Na2PtBr6 (sodium hexabromoplatinate(IV)) (space group R-3, #148)
functional: rVV10
remark: doubtful
hole mass (harmonic mean over directions): 3.437 m_e

KTaO3 (space group Pm-3m), +2% uniaxial strain along [111], other dimensions held
functional: PBEsol
remark: without LO-TO splitting
highest zone-center phonon: 515 cm⁻¹
expt.: unstrained KTaO3 (Pm-3m): highest zone-centre phonon 546 cm⁻¹ (single crystal, 300 K, hyper-Raman scattering)

PSF3 (space group Pmn21), at 0.5 GPa
functional: r²SCAN+D3(BJ)
remark: without LO-TO splitting
highest zone-center phonon: 954 cm⁻¹

Ti3GaB (space group Pm-3m)
functional: HSE12
longitudinal speed of sound in a polycrystal: 7.873 km/s
transverse speed of sound in a polycrystal: 4.895 km/s
elastic Debye temperature: 652.6 K

AgWNbTi (space group Pmmm, #47)
functional: MACE-MPA-0 (machine-learned potential)
bulk modulus: 153 GPa

Cu5Ag (space group P4/mmm, #123), external pressure of 5 GPa
functional: rev-vdW-DF2
calculated band gap: 0.00 eV

Co4NiTa (space group F-43m, #216)
functional: PBEsol
remark: without LO-TO splitting
highest zone-center phonon: 425 cm⁻¹

Hg3Cd3Se5Te (space group P3m1, #156)
functional: PBEsol+D3
volume: 28.8 Å³ per atom

NaKRbSb (space group F-43m, #216)
functional: HSE06
calculated band gap: 1.27 eV

Sn4SiGe5 (space group Imm2)
functional: MACE-MPA-0 (machine-learned potential)
remark: without LO-TO splitting
highest zone-center phonon: 273 cm⁻¹

Nb2WMoC4 (space group P3m1)
functional: r²SCAN-L
density of states within about 0.2 eV of the Fermi level: 0.449 states/eV per atom

InLi4La (space group Cmmm, #65)
functional: PET-OMAD-S (machine-learned potential)
lowest optical phonon at the zone centre (negative if imaginary): -134.5 cm⁻¹

In6P3NSb2 (space group P3m1, #156)
functional: HSE06
formation energy: -0.04 eV per atom

Ga2AgCo2 (space group P-3m1, #164)
functional: r2SCAN
density: 8.113 g/cm³
mean distance to the nearest neighbour: 2.440 Å
lattice constant a: 4.231 Å
lattice constant c: 4.822 Å
mean distance from the Co site to its 8 nearest neighbours: 2.530 Å

AgHg2GaS4 (space group I-42m)
functional: MS1
formation energy: -0.31 eV per atom

Mg2CaNAs (space group P4/mmm, #123)
functional: PET-OMAD-S (machine-learned potential)
volume: 16.9 Å³ per atom

wurtzite MgTe (space group P63mc)
functional: r2SCAN
remark: without LO-TO splitting
highest zone-center phonon: 266 cm⁻¹

AuRaSeF (space group P4/nmm, #129), at the lattice parameters of RaAuSF
functional: PBEsol
remark: without LO-TO splitting
highest zone-center phonon: 270 cm⁻¹

MgCdSi2Sb3P (space group P1)
functional: r2SCAN
remark: doubtful
electron effective mass: 0.21 electron masses

Bi2Mn2Ba (space group I4/mmm, #139)
functional: MACE-MPA-0 (machine-learned potential)
remark: without LO-TO splitting
highest zone-center phonon: 152 cm⁻¹

Zn2SnMgO4 (space group Pmm2, #25)
functional: r²SCAN-L
remark: doubtful
hole mass (harmonic mean over directions): 0.917 m_e

MgS (magnesium sulfide) (space group P4_2/mnm, #136)
functional: PET-MAD-S 1.6+D3(BJ) (machine-learned potential)
mean lattice thermal conductivity at 300 K: 17.30 W/(m K)
lattice thermal conductivity across the c axis at 300 K: 15.64 W/(m K)
lattice thermal conductivity along the c axis at 300 K: 20.63 W/(m K)
mean lattice thermal conductivity at 300 K with a single isotope of each element: 17.81 W/(m K)

TaSe2H (space group R3m, #160)
functional: HSE06+D3
remark: without LO-TO splitting
highest zone-center phonon: 1336 cm⁻¹

Al4ScCuO8 (space group R3m, #160)
functional: HSEsol
calculated band gap: 3.00 eV

CuPt-ordered GaP0.5As0.5 (space group R3m, #160)
functional: PET-OMAD-S (machine-learned potential)
remark: without LO-TO splitting
highest zone-center phonon: 347 cm⁻¹

tetragonal SiS2 (space group I-42d), +0.8% biaxial strain in the (110) plane
functional: HSE06
calculated band gap: 4.23 eV

CuCdLa2 (space group P4/mmm, #123)
functional: HSE06
elastic constant C13: 36.58 GPa
elastic constant C33: 61.67 GPa
elastic constant C44: 27.90 GPa
Poisson's ratio (Hill average): 0.313
longitudinal speed of sound in a polycrystal: 3.271 km/s
transverse speed of sound in a polycrystal: 1.707 km/s

Mo5V3 (space group P4/mmm, #123), external pressure of 8 GPa
functional: PBEsol
lowest optical phonon at the zone centre (negative if imaginary): 73.54 cm⁻¹

K2Ca2BiAs (space group P4mm)
functional: HSE06
calculated band gap: 1.67 eV

RuNbK2O6 (space group P4/mmm, #123)
functional: HSE06
remark: doubtful: it includes the strain energy of another functional's geometry
formation energy: -1.86 eV per atom

CuIr2Ta (space group I4/mmm, #139), ε_biax = -1.6% in the (001) plane
functional: OFR2
volume: 14.2 Å³ per atom

Ti3Ag2NiGaAl2 (space group Amm2)
functional: HSE06
density of states within about 0.2 eV of the Fermi level: 0.399 states/eV per atom